Calculated properties

When the HgMoO₄(001) surface [C2/c, No. 15] is calculated with r2SCAN meta-GGA, the surface energy is 0.45 J/m2. When Ca₁₆Sn₁₅PO₄₈ [P-1, No. 2] is calculated with r²SCANh, the volume is 12.2 Å³/atom. We ran r²SCAN with the RPA's correction on a neutral Pt-site vacancy in Pt₅ZnSi [P4/mmm, No. 123] and found that its energy of a vacancy of Pt with the RPA's correction is 1.22 eV. When the CuSi₂P₃(010) surface [Cc, No. 9] is calculated with band alignment (HSE06, as a correction to r²SCAN+rVV10), the margin for making hydrogen at pH 7 by HSE06 is -0.20 eV, the margin for making oxygen at pH 7 by HSE06 is -0.07 eV and the limiting margin for splitting neutral water by HSE06 at the most stable face is -0.20 eV. When the RbHf₂Se₆(013) surface [Immm, No. 71] is calculated with r2SCAN meta-GGA, the surface energy is 0.24 J/m2. When K2SnSe3 [P-1] is calculated with r²SCAN+rVV10, the bulk modulus is 17 GPa. When orthorhombic SrPbO3 [Pnma] is calculated with DFT (PBEsol), the computed least direct gap is 0.90 eV. When SrPbO3 (Pnma) is measured, the band gap is 1.76 eV (optical). When SbAs₃Te₆ [Cm, No. 8] is calculated with DFT (PBEsol), the shear modulus is 21 GPa and the Young's modulus is 50 GPa.